Simulation summary

formula  space group  case  method  remark  highest zone-center phonon [cm-1]  experiment
AgCuPt2  P4/mmm  -  MACE-MPA-0 (machine-learned potential)  without LO-TO splitting  181  -
zinc-blende GaAs  F-43m  +1.5% biaxial strain in the (111) plane  PBEsol  without LO-TO splitting  264  unstrained GaAs (F-43m): highest zone-centre phonon = 267.5 cm⁻¹ (zone-centre TO phonon)
cubic BP  -  at 8 GPa  PBEsol  without LO-TO splitting  846  BP (zinc blende, F-43m) at ambient pressure: highest zone-centre phonon = 794 cm⁻¹ (300 K, Raman scattering)
hcp Hf  -  at 4 GPa  PBEsol  without LO-TO splitting  118  -